Simulation summary

With PBE0@PBE, we obtain for BaCaHfZrO6 (space group I-4) a calculated minimum direct band gap of 6.431 eV.

With r²SCAN, we obtain for Ga4Al2P5As (space group Pmm2) (-1.5% uniaxial strain along [010], other dimensions held) a calculated minimum direct band gap of 1.719 eV.

Calculations on hafnium zirconate (HfZrO4) (space group P-4m2) (at 6 GPa) with HSE06@PBE yield a calculated minimum direct band gap of 6.462 eV.

Calculations on GeSiO4 (space group Pmn2_1) (+4.5% shear strain between [001] and [100]) with HSE06@PBE yield a calculated minimum direct band gap of 4.851 eV.

Calculations on AlGa3O6 (space group Cm) (+2% biaxial strain in the (010) plane) with PBE0@PBE yield a calculated minimum direct band gap of 5.016 eV. As measured, Al0.5Ga1.5O3 (alloy, monoclinic beta, C2/m) has a band gap of 5.15 eV (film, XPS energy loss onset).

With HSE06@PBE, we obtain for Sb2AsPO10 (space group C2) (-2.25% uniaxial strain along [001]) a calculated minimum direct band gap of 4.031 eV.

Calculations on GaAlN2 (space group P3m1) (-2% biaxial strain in the (0001) plane) with GW (G0W0@PBE) yield a calculated minimum direct band gap of 3.966 eV.

Calculations on a 2D sheet of SnPtSe4 with PBE yield a calculated minimum direct band gap of 1.266 eV.

Calculations on Rb2Sr2Cl3I3 (space group Pmmm) with HSE06@PBE yield a calculated minimum direct band gap of 4.667 eV.

Calculations on SnGe3Se2Te2 (space group Pm) with rVV10 yield a calculated minimum direct band gap of 0.637 eV.

With PBE0@PBE, we obtain for Cd2ZnSe3 (space group I-4m2) (-3% biaxial strain in the (001) plane, other dimensions held) a calculated minimum direct band gap of 2.312 eV. Experimentally, unstrained Cd2ZnSe3 (alloy, P63mc) has a band gap of 1.99 eV (295 K, photoluminescence).

Calculations on AlB7As8 (space group Pmm2) with HSE03 yield a calculated minimum direct band gap of 0.860 eV.

With HSE06@PBE, we obtain for Al3GaSb2As2 (space group Cmm2) a calculated minimum direct band gap of 1.097 eV.

With GW (G0W0@PBE), we obtain for gallium(III) phosphate (GaPO4) (space group I-4) a calculated minimum direct band gap of 8.191 eV. In the lab, GaPO4 (P3121) shows a band gap of 7.1 eV.

With LDA, we obtain for In2AlP2As (space group P3m1) a calculated minimum direct band gap of 0.743 eV.

With GW (G0W0@PBEsol), we obtain for Ba2LaNbO6 (space group C2/m) a calculated minimum direct band gap of 4.593 eV.